Calculations on AuLa [Cmcm, no. 63] (ε_biax = -0.5% in the (001) plane) with r2SCAN meta-GGA yield a computed Eg of 0.0 eV.

With GGA-PBEsol, we obtain for huntite-type B4O12Sc3Y a formation energy from the elements of -3.1 eV per atom.

With DFT-LDA, we obtain for m-zirconium dioxide (ε_biax = -1.5% in the (010) plane) a longest Zr–X distance (X = first-shell neighbor) of 2.204 angstrom and an out-of-plane strain normal to (010) of 1.101 %.

With MACE-MPA-0 (machine-learned potential), we obtain for VMoSi4 [F222] (remark: without LO-TO splitting) a top zone-centre optical mode of 425 cm^-1.

Calculations on CoNiO4 [R-3m, no. 166] (-1.5% uniaxial strain parallel to [11-20]) with PBE+D3(BJ) yield a net magnetization of 0.2 Bohr magnetons per atom.

With GGA-PBE, we obtain for AlGaInSb3 [P3m1, no. 156] (+1.5% (0001) biaxial strain, out-of-plane dimension fixed) a nearest-neighbor distance averaged over all atoms of 2.739 angstrom, a distance from aluminum to the closest atom in its first coordination shell of 2.713 angstrom and a longest Al–X distance (X = first-shell neighbor) of 2.767 angstrom.

With DFT-LDA, we obtain for a sheet of ZnGeI6 a CBM depth below vacuum of 5.8 eV.

With GGA-PBEsol, we obtain for ZnO [F-43m] a formation energy from the elements of -1.5 eV per atom. Measurements on ZnO (zincite, P63mc) find a formation enthalpy of -348 kJ/mol (298 K).

With r2SCAN meta-GGA, we obtain for TiTaN2 [P4/mmm] a V/N of 10 Å³/atom.

With HSE06@PBE, we obtain for Rb4Se4Zr [P-43m, no. 215] (ε_biax = +1% in the (110) plane) a computed Eg of 3.6 eV.

With GGA-PBE, we obtain for ZrCuPb [P63/mmc] a theoretical density of 10.07 g/cc, a nearest-neighbor distance averaged over all atoms of 2.815 angstrom, a cell parameter a of 4.613 angstrom, a length of lattice vector c of 6.476 angstrom and an average of the 12 shortest interatomic distances from the Zr site of 3.117 angstrom.

Calculations on IrPtReV [Pmm2, no. 25] with LAK yield a density of electronic states g(E) within roughly 0.2 eV on either side of the Fermi level of 0.518 states/eV per atom and an average electron speed at the Fermi level of 4.696 10⁵ m/s.

Calculations on Co6MnPt [P4/mmm, no. 123] (+1.12% shear, axes [001] and [100]) with GGA-PBEsol (remark: not the ground state; doubtful) yield a density of electronic states g(E) within roughly 0.2 eV on either side of the Fermi level of 1.533 states/eV per atom, a degree of spin polarisation around EF of -22.25 % and an elastic strain energy of 0.642 meV atom⁻¹.

With GGA-PBE, we obtain for GeO4Sn [Cmmm, no. 65] (under 7.5 GPa) a lowest zone-center optical phonon frequency (negative if imaginary) of 93.86 cm^-1.

Calculations on Ge3Ni4Si [Cm, no. 8] with MACE-MPA-0 (machine-learned potential) yield a B0 of 136 GPa.

Calculations on molybdenum dioxide [I4/m, no. 87] with PET-OMat-S (machine-learned potential) yield a V/N of 15 Å³/atom. Experiment gives MoO2 (P21/c) a volume of 10.96 Å³/atom (diffraction).

With GGA-PBE, we obtain for Ga2N5Sc3 [R-3m, no. 166] a V/N of 11 Å³/atom.

With GGA-PBEsol, we obtain for Pb6Te7Zn [R-3m, no. 166] a computed direct gap Eg,dir of 0.456 eV.

With GGA-PBEsol, we obtain for In6P2As3Sb [P3m1] (+3% biaxial strain in the (0001) plane) a V/N of 23 Å³/atom.

Calculations on CdLi2P2Zn [P-4m2, no. 115] with HSE06@PBE yield a computed Eg of 1.7 eV.

Calculations on GeWO5 [Pmma] (+0.5% uniaxial strain along [100]) with GGA-PBE yield a V/N of 11 Å³/atom.

With DFT-LDA, we obtain for S6SnTaTi [P3m1, no. 156] (+2% (0001) biaxial strain, out-of-plane dimension fixed) a density of electronic states g(E) within roughly 0.2 eV on either side of the Fermi level of 0.317 states/eV per atom.

With GGA-PBE, we obtain for InAlO3 [R3c] (+1% biaxial strain in the (0001) plane) an out-of-plane strain normal to (0001) of -0.665 %.

With RPBE, we obtain for AgTa [Cmmm, no. 65] a density of electronic states g(E) within roughly 0.2 eV on either side of the Fermi level of 0.708 states/eV per atom and an average electron speed at the Fermi level of 5.457 10⁵ m/s.